Simulation summary

| Compound | Symmetry | Method | Remark | Result | lab value |
|---|---|---|---|---|---|
| TiNb5Co8Ag2 | P2/m, #10 | GGA-PBEsol | - | volumetric mass density 9.209 g/cm³; mean nearest-neighbor separation 2.480 angstrom; lattice parameter along the a axis 7.329 angstrom; b 4.252 angstrom; cell length c 7.362 angstrom; ∠(a, c) of the conventional cell 109.5 deg | - |
| Si2Ge3C3 | Cm | r²SCAN | - | volumetric mass density 4.719 g/cm³; mean nearest-neighbor separation 1.996 angstrom; lattice parameter along the a axis 6.797 angstrom; b 6.756 angstrom; cell length c 5.813 angstrom; ∠(a, c) of the conventional cell 125.2 deg | - |
| AgMnZrS4 | Imma, #74 | r²SCAN | not the ground state | volumetric mass density 4.335 g/cm³; mean nearest-neighbor separation 2.487 angstrom; lattice parameter along the a axis 7.448 angstrom; b 7.545 angstrom; cell length c 10.42 angstrom; average distance between Ag and its 4 nearest neighbours 2.482 angstrom | - |
| Co5GaBC | Imm2, #44 | GGA-PBEsol | - | volumetric mass density 8.527 g/cm³; mean nearest-neighbor separation 2.043 angstrom; lattice parameter along the a axis 2.688 angstrom; b 5.078 angstrom; cell length c 11.05 angstrom; average distance between B and its 7 nearest neighbours 2.016 angstrom | - |
| AgTeCl3F3 | Fmm2, #42 | r²SCAN | - | volumetric mass density 3.265 g/cm³; mean nearest-neighbor separation 2.204 angstrom; lattice parameter along the a axis 8.592 angstrom; b 10.07 angstrom; cell length c 9.379 angstrom; average distance from Cl to the nearest atom 2.456 angstrom | - |
| Cs4RbNaAs2 | Amm2, #38 | GGA-PBEsol | - | volumetric mass density 3.954 g/cm³; mean nearest-neighbor separation 3.553 angstrom; average distance between Na and its 3 nearest neighbours 3.341 angstrom | - |
| CsRhS2 | C2/m, #12 | HSE | - | volumetric mass density 5.620 g/cm³; mean nearest-neighbor separation 2.654 angstrom; average distance between S and its 3 nearest neighbours 2.418 angstrom | - |
| Rb2SnI6 | P21/c, #14 | r²SCAN | - | volumetric mass density 4.364 g/cm³; mean nearest-neighbor separation 3.078 angstrom; lattice parameter along the a axis 8.154 angstrom; b 8.282 angstrom; cell length c 14.31 angstrom; ∠(a, c) of the conventional cell 124.1 deg | a = 7.943, b = 7.976 Å (100 K, synchrotron powder XRD, on the paper's own axes) |
| TaNb5Se24I2 | Cccm, #66 | GGA-PBEsol | - | volumetric mass density 5.516 g/cm³; mean nearest-neighbor separation 2.481 angstrom; lattice parameter along the a axis 13.29 angstrom; b 13.30 angstrom; cell length c 19.04 angstrom; average distance between Nb and its 8 nearest neighbours 2.651 angstrom | - |
| wolframite-type ScTaO4 | - | HSE | - | volumetric mass density 6.876 g/cm³; mean nearest-neighbor separation 1.953 angstrom; lattice parameter along the a axis 4.808 angstrom; b 5.694 angstrom; cell length c 5.116 angstrom; ∠(a, c) of the conventional cell 91.48 deg | - |
| Pb3TeSeBr2 | P-1 | r²SCAN | - | volumetric mass density 6.395 g/cm³; mean nearest-neighbor separation 3.013 angstrom; lattice parameter along the a axis 7.742 angstrom; b 8.945 angstrom; cell length c 9.079 angstrom; average distance between Te and its 5 nearest neighbours 3.167 angstrom | - |
| Ag5Au3 | Pmm2 | r²SCAN | - | volumetric mass density 13.48 g/cm³; mean nearest-neighbor separation 2.897 angstrom; lattice parameter along the a axis 2.918 angstrom; b 5.835 angstrom; cell length c 8.174 angstrom; average distance between Au and its 11 nearest neighbours 2.912 angstrom | - |
| MgCdGa7 | Imm2, #44 | GGA-PBEsol | - | volumetric mass density 6.313 g/cm³; mean nearest-neighbor separation 2.917 angstrom; lattice parameter along the a axis 4.108 angstrom; b 8.973 angstrom; cell length c 8.916 angstrom; average distance between Cd and its 12 nearest neighbours 2.970 angstrom | - |
| spinel MnGa2O4 | - | HSE | not the ground state | volumetric mass density 5.664 g/cm³; mean nearest-neighbor separation 2.008 angstrom; lattice parameter along the a axis 8.463 angstrom; average distance between Mn and its 4 nearest neighbours 2.039 angstrom | a = 8.461 Å (spinel, slightly oxidised sample, light yellow-brown) |
| K4Mg4As2BiSb | I4mm | HSE | - | volumetric mass density 3.402 g/cm³; mean nearest-neighbor separation 3.053 angstrom; lattice parameter along the a axis 6.649 angstrom; cell length c 16.21 angstrom; average distance between Bi and its 4 nearest neighbours 2.940 angstrom; average distance between Sb and its 4 nearest neighbours 2.884 angstrom | - |
| ScAuZn | P-62m, #189 | r²SCAN | - | volumetric mass density 9.486 g/cm³; mean nearest-neighbor separation 2.733 angstrom; average distance between Zn and its 12 nearest neighbours 2.988 angstrom | - |